Calculated properties

Al3Se2S2 in C2/m was studied in hybrid DFT (HSE06), where its S-wave velocity of the polycrystalline material equals 3.356 km/s and its ΘD (elastic) equals 415.7 K.
Bi4S3O4 in Amm2 was studied in DFT-PBEsol, where its average electron effective mass equals 0.42 m_e.
Within DFT-PBEsol, hexagonal niobium diboride (ε_biax = +0.8% in the (10-10) plane) is found to have a volume of 9.2 A^3/atom.
ordered Zr0.5Hf0.5SeTe in P2/m, No. 10 (same cell size and shape as ZrTiSe2Te2) was studied in rVV10, where its calculated energy gap equals 0.00 eV.
Au2CdSiTe4 in I-42m was studied in DFT-PBEsol, where its lowest zone-center optical phonon frequency (negative if imaginary) equals 16.79 cm^-1.
Fr2KYCl6 in Fm-3m, No. 225 was studied in hybrid DFT (HSE06), where its calculated lowest direct band-gap energy E_dir equals 6.313 eV.
Ni2CuIn in I4/mmm, No. 139 was studied in r²SCAN+rVV10, where its volume equals 12.7 A^3/atom.
Within DFT-PBEsol, ScZr3C in Pm-3m is found to have a volume of 19.3 A^3/atom.
NbCo4Al in F-43m, No. 216 (+1.5% [001] uniaxial strain) was studied in WC, where its electronic density of states near the Fermi level (within about 0.2 eV) equals 1.249 states/eV per atom.
In2Ga4P3Bi3 in P3m1 was studied in PET-OMat-S (machine-learned potential), where its isotropic shear modulus μ (Hill approximation) equals 18.73 GPa, its VRH-averaged elastic modulus E equals 49.09 GPa, its elastic constant C11 equals 65.99 GPa, its elastic constant C12 equals 28.18 GPa, its elastic constant C13 equals 29.53 GPa and its elastic constant C33 equals 84.39 GPa.
Within rev-vdW-DF2, HfIrRh2 in P4/mmm, No. 123 is found to have a volume of 15.1 A^3/atom.
disodium peroxide in P6_3/mmc, No. 194 (pressurized to 3 GPa) was studied in LC-ωPBE, where its calculated energy gap equals 9.96 eV.
Within DFT-PBEsol, CaLa2Ga3 in P4/mmm, No. 123 (+1.2% [001] uniaxial strain) is found to have an electronic density of states near the Fermi level (within about 0.2 eV) of 0.807 states/eV per atom, an elastic strain energy of 0.363 meV/atom and an axial stress under uniaxial loading (tensile positive) of 0.360 GPa.
Within spline MEAM (force field), β-wolfram is found to have a volume of 15.9 A^3/atom. When W (Pm-3n) is measured, the volume is 16.42 Å³/atom (diffraction).
Within DFT (r2SCAN), CdRuNiPb in F-43m is found to have an E_form of 0.32 eV per atom.
ordered BiTa0.5Nb0.5O4 in C2, No. 5 was studied in r²SCAN+D3(BJ), where its average electron effective mass equals 1.40 m_e.
RbHgBiBr3Cl3 in P1, No. 1 was studied in HSE06+BSE, where its binding energy Eb of the lowest-energy direct exciton equals 0.940 eV, its optical gap (lowest bright exciton) equals 2.854 eV and its n(589 nm) with excitonic effects equals 2.173.
zinc indate in Imma, No. 74 was studied in HSEsol, where its calculated energy gap equals 1.97 eV.
Nb4RuAlN2 in P-6m2, No. 187 was studied in DFT-PBEsol, where its calculated energy gap equals 0.00 eV.
TaSi in I4_1md, No. 109 was studied in SCAN, where its electronic density of states near the Fermi level (within about 0.2 eV) equals 0.776 states/eV per atom and its Fermi-surface average of vF equals 2.533 10⁵ m/s.
Within AM05, TiCr2CN2 in P3m1, No. 156 is found to have a net magnetization of 0.00 Bohr magnetons per atom.
BaInN in P4/nmm was studied in WC, where its elastic constant C33 equals 141.8 GPa, its elastic constant C44 equals 26.12 GPa, its Poisson's ratio (Voigt–Reuss–Hill average) equals 0.277, its polycrystalline longitudinal sound velocity equals 3.837 km/s, its S-wave velocity of the polycrystalline material equals 2.132 km/s and its ΘD (elastic) equals 247.0 K.
ordered CaI1.25Cl0.75 in Cm, No. 8 was studied in r²SCAN+D3(BJ), where its volume equals 36.3 A^3/atom.
Within hybrid DFT (HSE06), CsMgP in P4/nmm, No. 129 is found to have a calculated lowest direct band-gap energy E_dir of 2.037 eV.